Calculated properties

Formula	Space group	System	experimental value	Method	Remark	Result
tetragonal AuMn₂Zn	I4̄m2, tetragonal	-	-	r2SCAN+rVV10	not the ground state	formation energy -0.15 eV per atom
Rb2NaInI2Cl2	P2/m	-	-	DFT-PBEsol	-	mean electronic relative permittivity 3.295; long-wavelength refractive index (mean over directions) 1.815
Ti4CuAg	P4/mmm	-	-	DFT-r2SCAN	without LO-TO splitting	highest zone-center phonon 299 cm⁻¹
orthorhombic ZnCdTi₄O₁₀	Amm2, orthorhombic	-	-	DFT-HSE06	-	mean distance from Cd to its 4 nearest neighbours 2.190 Å
tetragonal Ta₂RhCo	P4/mmm, tetragonal	-	-	SOGGA11	-	theoretical band gap 0.00 eV
tetragonal Mo₅WCo₂	P4̄m2, tetragonal	-	-	EAM (force field)	-	transverse speed of sound in a polycrystal 3.064 km/s; elastic Debye temperature 410.6 K
SrCu2Ge	R-3m	-	-	DFT-HSE06	-	density of states within about 0.2 eV of the Fermi level 0.231 states/eV per atom; mean Fermi velocity 8.386 10⁵ m/s
Al3NP2	P3m1	-	-	DFT-PBEsol	-	shear modulus (Hill average) 47.13 GPa; Young's modulus (Hill average) 122.6 GPa; elastic constant C11 161.2 GPa; elastic constant C12 68.50 GPa; elastic constant C13 59.50 GPa; elastic constant C33 232.1 GPa
cubic HfTaAl₄	F4̄3m, cubic	-	-	DFT-PBEsol	without LO-TO splitting	highest zone-center phonon 536 cm⁻¹
monoclinic W₄S₆TeSe	Cm, monoclinic	-	-	vdW-DF-cx	-	electron effective mass 0.54 electron masses
Ba3Sr3B2P2O6	P-6m2	-	-	DFT-PBEsol	-	static dielectric constant 14.7
monoclinic Ca₂CN₂Cl₂	C2/m, monoclinic	-	-	DFT-r2SCAN	without LO-TO splitting	highest zone-center phonon 2086 cm⁻¹
Zr4CuGaC2	P-6m2	-	-	DFT-HSE06	-	density of states within about 0.2 eV of the Fermi level 0.407 states/eV per atom
tetragonal Ag₈Al	I4/mmm, tetragonal	-	-	EAM (force field)	without LO-TO splitting	highest zone-center phonon 215 cm⁻¹
Ta2W4Mo	R-3m	-	-	DFT-PBEsol	-	density of states within about 0.2 eV of the Fermi level 0.395 states/eV per atom; shear modulus (Hill average) 126.7 GPa; Young's modulus (Hill average) 330.8 GPa; elastic constant C11 453.5 GPa; elastic constant C12 195.5 GPa; elastic constant C13 211.7 GPa
monoclinic Ag₂Zn₂TeO₆	C2/m, monoclinic	at 16 GPa	-	TPSSh	-	theoretical band gap 0.94 eV
cubic Ti₄PdPt₃Ge₄	P4̄3m, cubic	-	-	DFT-HSE06	without LO-TO splitting	highest zone-center phonon 298 cm⁻¹
monoclinic ScAg₃As₂O₈	C2/m, monoclinic	-	-	DFT-HSE06	-	theoretical smallest direct gap 2.931 eV
tetragonal ZrTi₂TaGe₂	P4mm, tetragonal	-	-	PET-OMat-S (machine-learned potential)	-	elastic constant C44 81.13 GPa; Poisson's ratio (Hill average) 0.302
tetragonal ScGa₆AlN₈	P4̄2m, tetragonal	-	-	GFN1-xTB (tight binding)	-	bulk modulus 102 GPa
rhombohedral barium titanate	-	+1.5% uniaxial strain along [11-20]	-	DFT-r2SCAN	-	energy relative to the unstrained cell 1.061 meV/atom; uniaxial stress, positive in tension 1.693 GPa
rhombohedral CsClF₆	R3̄m, rhombohedral	+1% uniaxial strain along [11-20]	-	SCAN+rVV10	-	volume 16.6 Å³ per atom
trigonal InAl₃Sb₄	P3m1, trigonal	+1% biaxial strain in the (11-20) plane	-	r2SCAN+D3(BJ)	-	volume 30.8 Å³ per atom
trigonal Al₂BP₃	P3m1, trigonal	+2% uniaxial strain along [0001]	-	PET-OMat-S (machine-learned potential)	-	volume 18.0 Å³ per atom
cubic Mn₃InC	Pm3̄m, cubic	-	-	DFT-PBEsol	-	density of states within about 0.4 eV of the Fermi level 0.935 states/eV per atom; spin polarisation near the Fermi level -29.70 %; largest spin moment on one atom 1.350 μB
hexagonal LaCd₃Al₂	P6/mmm, hexagonal	-	-	DFT-PBEsol	-	lowest optical phonon at the zone centre (negative if imaginary) 26.78 cm⁻¹
rhombohedral In₅N₃P₂	R3m, rhombohedral	-	-	DFT-HSE06	-	formation energy 0.10 eV per atom
rhombohedral NaSbSe₂	R3̄m, rhombohedral	-0.75% biaxial strain in the (11-20) plane	-	DFT-HSE06	without LO-TO splitting	highest zone-center phonon 197 cm⁻¹
Al2NP	Pmc21	-3% biaxial strain in the (010) plane, other dimensions held	-	mBJ	-	theoretical band gap 1.32 eV
LiC2O2	C2/m	+1% biaxial strain in the (010) plane	-	HISS	-	volume 11.2 Å³ per atom
KSrSb	F-43m	-	-	DFT-HSE06	-	theoretical band gap 1.92 eV
rhombohedral NiSnF₆	R3̄, rhombohedral	at 10 GPa	NiSnF6 (R-3) at ambient pressure: volume = 13.18 Å³/atom (diffraction)	DFT-PBEsol	-	volume 10.9 Å³ per atom